First-principles data

Calculations on HfTiO4 (Pmmn) (at 15 GPa) with DFT (PBE) yield a volume of 9.9 Å³ per atom.

Calculations on L11 NiCu (under 6 GPa pressure) with PET-MAD-S 1.6 (machine-learned potential) yield a volume of 10.5 Å³ per atom.

Calculations on PdNiIn3 (P3m1) (under uniaxial strain of -0.75% in the [11-20] direction) with DFT (PBE) yield a volume of 19.7 Å³ per atom.

Calculations on PbSi2N4 (Pm) (under 10 GPa pressure) with DFT (PBEsol) yield a volume of 11.4 Å³ per atom.

With PBE+U, we obtain for oxygen-deficient perovskite Ca2Mn2O5 (Pbam) a volume of 12.1 Å³ per atom.

Calculations on TlHF2 (P4/mmm) with DFT (PBE) yield a volume of 18.9 Å³ per atom.

Calculations on Al2PSb (R3m) (+1% biaxial strain in the (0001) plane) with r²SCAN+rVV10 yield a volume of 25.0 Å³ per atom.

Calculations on L12 Pt3Pb (Pm-3m) with DFT (PBEsol) yield a volume of 16.8 Å³ per atom. Experiment gives it a volume of 16.71 Å³/atom (diffraction).

With DFT (PBEsol), we obtain for Nb5MoN6 (P-6m2) ((0001) biaxial strain, ε = +0.8%) a volume of 10.7 Å³ per atom.

With PET-MAD-S 1.6 (machine-learned potential), we obtain for BaAg2As2 (I4/mmm) (+1.5% uniaxial strain along [100]) a volume of 23.6 Å³ per atom. When unstrained BaAg2As2 (I4/mmm) is measured, the volume is 23.02 Å³/atom (295 K, diffraction).

With PET-OMAD-S (machine-learned potential), we obtain for AgGaTe2 (I-42d) a volume of 30.0 Å³ per atom. As measured, it has a volume of 29.51 Å³/atom (diffraction).

Calculations on LaMnFeGe2 (I-4m2) with PET-OMat-S (machine-learned potential) yield a volume of 18.1 Å³ per atom.

Calculations on ZrMn6Al3As3 (P-6m2) ((0001) biaxial strain, ε = +3%) with PET-OMat-S (machine-learned potential) yield a volume of 14.9 Å³ per atom.

With DFT (PBE), we obtain for PbSi2C2Sn (Imm2) a volume of 17.9 Å³ per atom.

Calculations on AgSn2As2 (R-3m) with r2SCAN meta-GGA yield a volume of 23.8 Å³ per atom.

Calculations on CoNbSe4 (P-6m2) (-0.5% biaxial strain in the (0001) plane) with vdW-DF-C09 yield a volume of 19.4 Å³ per atom.

Calculations on TaSiC2 (R3m) with DFT (PBEsol) yield a volume of 12.1 Å³ per atom.

Calculations on AlSb (Pa-3) with TPSS yield a volume of 27.0 Å³ per atom. Measurements on AlSb (F-43m) find a volume of 28.86 Å³/atom (diffraction).

Calculations on B2AlSb3 (P3m1) with DFT (PBE) yield a volume of 21.9 Å³ per atom.

With DFT (PBE), we obtain for MgZnO2 (R-3m) ((0001) biaxial strain, ε = +0.75%) a volume of 10.0 Å³ per atom.

With DFT (PBE), we obtain for zinc blende PbTe a volume of 49.3 Å³ per atom. Experimentally, PbTe (Fm-3m) has a volume of 33.36 Å³/atom (120 K, diffraction).

With r2SCAN meta-GGA, we obtain for MgLa2BiO6 (R-3) (under 4 GPa pressure) a volume of 13.7 Å³ per atom.

Calculations on YRe2SiC (Cmcm) (under uniaxial strain of +0.75% in the [100] direction) with DFT (PBEsol) yield a volume of 15.3 Å³ per atom.

With DFT (PBE), we obtain for Fe3Ni5Zn2 (P4/mmm) ((001) biaxial strain, ε = +0.75%) a volume of 11.7 Å³ per atom.

With DFT-LDA, we obtain for NaCl a volume of 20.6 Å³ per atom. When it is measured, the volume is 22.19 Å³/atom (diffraction).

Calculations on rock salt AlP (Fm-3m) with GFN1-xTB (tight binding) yield a volume of 17.4 Å³ per atom.

With DFT (PBE), we obtain for TaMoRhCo (Pmmm) (at 7.5 GPa) a volume of 14.1 Å³ per atom.

With MACE-MPA-0 (machine-learned potential), we obtain for palladosilicide (Pd2Si) ((0001) biaxial strain, ε = -1%) a volume of 14.4 Å³ per atom. Experiment gives unstrained Pd2Si (P-62m) a volume of 13.94 Å³/atom (diffraction).

Calculations on Ag3Zn3Pb2 (Pmm2) with PET-OMat-S (machine-learned potential) yield a volume of 20.9 Å³ per atom.

With PBE+D3(BJ), we obtain for InAlO3 (R3m) a volume of 12.0 Å³ per atom.

With PBE+U, we obtain for TbCrTeO6 (P-31c) a volume of 12.8 Å³ per atom.

With PET-OMat-S+D3(BJ) (machine-learned potential), we obtain for Mg3H4Se5 (P-3m1) (at 4 GPa) a volume of 16.2 Å³ per atom.